Computed values

rhombohedral ordered Hg0.5Zn0.5Se in R3m, no. 160 by r²SCAN => volume 26.0 Å³ per atom
hexagonal vanadium disilicide by SevenNet-l3i5 (machine-learned potential) => volume 12.8 Å³ per atom [experiment: volume 12.82 Å³/atom (diffraction)]
tetragonal Co3TaTi4 in P4/mmm, no. 123, +1.6% strain applied along the [110] axis by optB86b-vdW => volume 14.0 Å³ per atom
tetragonal TaScP in P4/nmm, no. 129 by MACE-MPA-0 (machine-learned potential) => volume 17.4 Å³ per atom
orthorhombic GaInCs2H4 in Amm2, no. 38 by PET-OMAD-S+D3(BJ) (machine-learned potential) => volume 21.9 Å³ per atom
Pd8TeS in P-4 by r2SCAN+SOC => volume 16.0 Å³ per atom
Mg7In in P-6m2 by GGA-PBEsol => volume 22.4 Å³ per atom
monoclinic PbSnHg2S2 in Pm, no. 6 by rev-vdW-DF2 => volume 28.9 Å³ per atom
monoclinic SnZnKRb in P21/m, no. 11 by GGA-PBEsol => volume 36.1 Å³ per atom
tetragonal LaVO4 (lanthanum vanadate) in I41/a, no. 88 by GGA-PBEsol => volume 13.2 Å³ per atom [experiment: LaVO4 (P21/c): volume 13.91 Å³/atom (diffraction)]
MgScNO in P4/mmm, -1.2% uniaxial strain along [001] by r²SCAN => volume 10.5 Å³ per atom
rhombohedral AlInPSb in R3m, no. 160 by PET-MAD-S 1.6 (machine-learned potential) => volume 27.2 Å³ per atom